## V7Ti (#166), Hf dopant on a Ti site, 1 out of 4
SOGGA results
density of states within about 0.4 eV of the Fermi energy: 1.639 states/eV per atom

## AlIn2N2P(010) (#44), slab thickness = 7.5 Å
PBEsol results
mean nearest-neighbour distance: 2.206 Å
z_max − z_min of the slab's atomic positions: 5.409 Å
separation of the closest pair of atoms: 1.925 Å

## Th3P4-type U3Sb4
MS0 results
remark: doubtful: the moment doesn't fit the electron count, so bands are partly filled on this k-mesh
highest spin moment of any atom: 2.079 Bohr magnetons
observed: ordered moment = 1.72 μB (Th3P4 type, for U, U1-4 sites, net moment along [001])

## SnTiZrPb3O9 (#8)
PBEsol results
electron band mass: 0.36 m_e

## SnRh2Sc3 (#123)
r2SCAN results
lattice constant a: 3.169 Å
lattice parameter c: 11.21 Å
density ρ: 6.777 g/cc
mean nearest-neighbour distance: 2.842 Å
mean nearest-neighbour (NN) distance of rhodium for a coordination number of 13: 2.949 Å

## GaPdRuHf(100) (#119), slab thickness = 10.5 Å
HSE06 results
calculated electronic band gap: 0.00 eV

## LuLiSTe (#156), Cl dopant on a Te site, 1 out of 9
r2SCAN+D3(BJ) results
remark: doubtful: the moment doesn't fit the electron count, so bands are partly filled on this k-mesh
total magnetization of the cell: 0.750 Bohr magnetons
highest spin moment of any atom: 0.035 Bohr magnetons

## PtYbSb(110) (#216), slab thickness = 11.5 Å
SOGGA results
remark: doubtful: it includes the strain energy of another functional's geometry
surface energy σ: 0.91 J m⁻²

## AlGa5As3Sb3 (#156)
r2SCAN results
lattice constant a: 4.168 Å
lattice parameter c: 20.67 Å

## IrSi(100) (#14), slab thickness = 4.2 Å
PBEsol results
surface energy σ: 1.75 J m⁻²

## kotulskite (PdTe) (P63/mmc), (10-10) surface, 7.2 Å film
SOGGA results
surface energy σ: 0.58 J m⁻²

## ZnTeMoO6 (#18)
PET-MAD-S 1.6+D3(BJ) (machine-learned potential) results
volume per atom: 12.9 Å³/atom
observed: volume = 13.16 Å³/atom (293 K, diffraction)